Task: estimate the r2SCAN result for AlB2 (aluminium diboride) [P6/mmm].
Answer: elongation of the equilibrium shape 1, flatness of the equilibrium shape 1.56, share of the equilibrium shape on its main form of face 44 %, mean surface energy of the equilibrium shape 1.45 J/m², formation energy of a 5 nm particle 0.055 eV per atom and sphericity of the equilibrium shape 0.92

Q: What does r2SCAN give for Li12Ag36Po5Te2 [P-3]?
A: The density is 7.60 g/cm³, the energy above competing phases is 27 meV/atom, the cohesive energy is 2.83 eV/atom and the states at Fermi level is 0.18 per eV per atom.

Q: What does r2SCAN+U give for Co2Mn4O11 [P-1]?
A: The lead of parallel spins over the best other order is -15 meV per magnetic atom.

Task: estimate the r2SCAN result for NaAlSi [P4/nmm].
Answer: bulk modulus 44 GPa

Task: estimate the r2SCAN result for 1T-Sc2CCl2.
Answer: bulk modulus 35 GPa

Q: What does derived from HSE06, and from the study of doping limits (r2SCAN, against HSE06's band edges) give for CsAgTe [Pmma]?
A: The span between the two doping limits is 1.35 eV.

Task: estimate the r2SCAN result for NaMg2Hf2Ta11 [P4/mmm].
Answer: formation energy 0.05 eV per atom

Q: What does r2SCAN+U give for Y2W2O7 [I4_1/a]?
A: The theoretical least direct gap is 1.62 eV and the theoretical band gap with spin-orbit coupling is 1.22 eV.

Q: What does HSE06 give for Nb2O5 (diniobium pentoxide) [I-4]?
A: The theoretical band gap is 3.75 eV.
Experiment gives Nb2O5 (phase not stated) a band gap of 3.48 eV.

Q: What does r2SCAN give for 3R-copper(I) gallium oxide?
A: The density is 6.30 g/cm³, the energy above competing phases is -12 meV/atom and the cohesive energy is 4.61 eV/atom.
Experiment gives it a density of 6.034 g/cm³ (X-ray).

Q: What does HSE06 give for Pt2InS3 [P-3m1]?
A: The volume is 20.8 Å³ per atom.

Q: What does r2SCAN give for the D024 TiPd3(10-11) surface?
A: The surface energy is 1.98 J/m².

Task: estimate the r2SCAN result for WRe3Fe4P4 [Pmc2_1].
Answer: density 12.90 g/cm³, cohesive energy 5.50 eV/atom and states at Fermi level 0.341 per eV per atom

Q: What does r2SCAN give for Ti8Al2SbN4 [Pmm2]?
A: The magnetic moment is 0.00 μB per atom.

Task: estimate the r2SCAN result for ordered Cd0.25Zn0.75BeSe2 [Pm].
Answer: volume 20.5 Å³ per atom

Q: What does r2SCAN give for Y4Ga2N [I4/mmm]?
A: The density is 5.18 g/cm³, the energy above competing phases is 83 meV/atom, the cohesive energy is 4.79 eV/atom and the states at Fermi level is 0.44 per eV per atom.

Q: What does r2SCAN give for Ba4PoO6 [R-3c]?
A: The formation energy is -2.39 eV per atom.

Task: estimate the r2SCAN result for Ru3Nb5O16 [P-42_1m].
Answer: density 6.24 g/cm³, cohesive energy 6.36 eV/atom and states at Fermi level 0.213 per eV per atom

Q: What does DD-RSH-CAM with spin-orbit coupling give for ZnSc2Se4 spinel?
A: The theoretical band gap is 1.19 eV.
As measured, it has a band gap of 1.33 eV (powder, band-to-band photoluminescence peak).

Q: What does r2SCAN give for a (10-14) slab of Ta2C (ditantalum carbide) [R-3m]?
A: The surface energy is 2.52 J/m².

Q: What does r2SCAN+rVV10 give for La4Sb3Te [Pmmm]?
A: The density is 6.30 g/cm³, the energy above competing phases is 1 meV/atom, the cohesive energy is 5.11 eV/atom and the states at Fermi level is 0.30 per eV per atom.

Task: estimate the r2SCAN result for a neutral platinum vacancy defect in Pt8Al [Cmmm].
Answer: change of the net moment by a vacancy 0.00 μB

Task: estimate the r2SCAN result for a neutral copper vacancy defect in K2CuBi [Cmcm] (Cu-rich).
Answer: formation energy 0.21 eV

Task: estimate the r2SCAN+rVV10 result for AgNiVO4 [Pnma].
Answer: shear modulus 44 GPa and Young's modulus 120 GPa

Task: estimate the r2SCAN result for Pr2ScNbO7 [Imma].
Answer: depth of the self-trapped electron's level 1.64 eV and electron self-trapping energy 0.64 eV

Q: What does r2SCAN give for NiGeS [Pca2_1]?
A: The magnetic moment is 0.00 μB per atom.

Task: estimate the r2SCAN+rVV10 result for Cd31MoTe24Se8 [Cmm2] (remark: the magnetic order is undecided).
Answer: largest atomic moment 2.58 μB, magnetisation 0.02 T and lead of parallel spins over the best other order 0.0 meV per magnetic atom

Q: What does DFT (r2SCAN) give for Ni9V2O12 [C2/m] (start: r²SCAN)?
A: The band gap of the r2SCAN run from which G0W0 starts is 0.94 eV.

Q: What does r2SCAN give for a neutral oxygen vacancy defect in La2NbVO6 [P2_1/c] (O-rich)?
A: The formation energy is 5.87 eV.

Q: What does r2SCAN give for La4ZrN5 [C2/m]?
A: The magnetic moment is 0.00 μB per atom.

Q: What does r2SCAN+rVV10 give for HgScIO6 [P-31c]?
A: The volume is 13.0 Å³ per atom.

Q: What does r2SCAN give for Mg2Al [Fddd]?
A: The density is 1.98 g/cm³, the energy above competing phases is 51 meV/atom, the cohesive energy is 2.30 eV/atom and the states at Fermi level is 0.33 per eV per atom.